Formula, Symmetry, Functional, B0 [GPa], observed
TaNbBr5Cl3, P1, PBE+D3(BJ), 16, -
CsCl-type LiMg, -, MACE-MPA-0 (machine-learned potential), 24, -
SiGeS2Se2, P1, PET-OMAD-S+D3(BJ) (machine-learned potential), 26, -
Ti4N4Cl3Br, Fmm2, PBE+D3(BJ), 46, -
Ca3SnTa4O14, R-3m, SevenNet-0 (machine-learned potential), 150, -
Zn2CdHgSe4, P-42m, GGA-PBE, 50, -
defect chalcopyrite CdGa2Se4, I-4, PET-OMAD-S (machine-learned potential), 35, bulk modulus = 41.5 GPa (experimental value quoted from Grzechnik et al.)
SnSiGe2O8, P-1, GGA-PBE, 220, -
Au3NbSe2S2, Cmm2, r2SCAN meta-GGA, 36, -
Ti4CN3, Pm-3m, DFT-LDA, 318, -
ditantalum carbide, P-31m, MACE-MPA-0 (machine-learned potential), 296, -
AuCuSn2, P-3m1, GGA-PBEsol, 93, -
Mg8ZnCdO10, P2/m, MACE-MPA-0 (machine-learned potential), 148, -
germanium, -, GGA-PBE, 59, bulk modulus = 77 GPa (experimental reference value)
TiVSi4, P2/c, PET-OMat-S (machine-learned potential), 154, -
GaVC2, R3m, GGA-PBEsol, 176, -
NbZrCN, P3m1, GGA-PBE, 263, -
KLaTi2O6, Fm-3m, GGA-PBE, 176, -
Sc2InAl2N5, C2/m, GGA-PBE, 199, -
copper, -, r2SCAN meta-GGA, 162, bulk modulus = 138 GPa (fcc)
Co5Ge2Si3, P4/mmm, GGA-PBEsol, 200, -
Zn3Cd2S4Se, Cm, PET-MAD-S 1.6 (machine-learned potential), 66, -
Cd4HgS5, I-4m2, GGA-PBE, 53, -
Nb4AsP3, C2, PET-OMat-S (machine-learned potential), 178, -
Co2SbAsSe2, P21, PET-OMat-S (machine-learned potential), 117, -
Pt6AgAu5, I4mm, PET-OMat-S (machine-learned potential), 169, -
Hf3TiS8, P2/m, PET-MAD-S 1.6+D3(BJ) (machine-learned potential), 39, -
RuRhAl2, P4/mmm, GGA-PBE, 199, -
Ti5NbN6, P-3m1, PET-OMat-S (machine-learned potential), 276, -
Sn3PbSe4, Pm-3m, DFT-LDA, 62, -
SnSi5C6, Pm, PET-MAD-S 1.6 (machine-learned potential), 197, -
AgCuNiSn, Pmn21, MACE-MPA-0 (machine-learned potential), 105, -